First-principles data

## Hf₃GeO₈ (P-43m, No. 215)
PBE0 results
computed minimum direct band gap: 6.783 eV

## Sr2ZrPbO6 (Fm-3m), on the lattice of Ba2ZrPbO6
HSE06@PBE results
computed minimum direct band gap: 4.106 eV

## InAl₂P₂As (P3m1, No. 156), [1-100]–[11-20] shear strain: +3.38%
GW (G₀W₀@PBE) results
computed minimum direct band gap: 1.244 eV

## InGaSTe (Fmmm, No. 69)
DFT-r2SCAN results
computed minimum direct band gap: 0.360 eV

## Ba2BiTaO6 (Pmm2)
DFT-PBE results
computed minimum direct band gap: 2.225 eV
expt.: Ba2BiTaO6 (R-3): band gap = 3.2 eV (film, 40 nm, optical absorption)

## ZnTeO₄ (F-43m, No. 216)
PBE0@PBE results
computed minimum direct band gap: 4.346 eV

## MgSnO2 (Pm), at 2.5 GPa
HSE06@PBE results
computed minimum direct band gap: 2.265 eV

## ScIn₂BN₄ (P3m1, No. 156)
DFT-r2SCAN results
computed minimum direct band gap: 0.949 eV